According to DFT-HSE06, InVO4 (space group I41/amd) has a volume of 12.2 Å³ per atom. In experiments on InVO4 (Cmcm), the volume is 13.53 Å³/atom (diffraction).

At the HSEsol level, Mg2O7Sb2 (space group C2/m) shows an electron effective mass of 0.37 electron masses.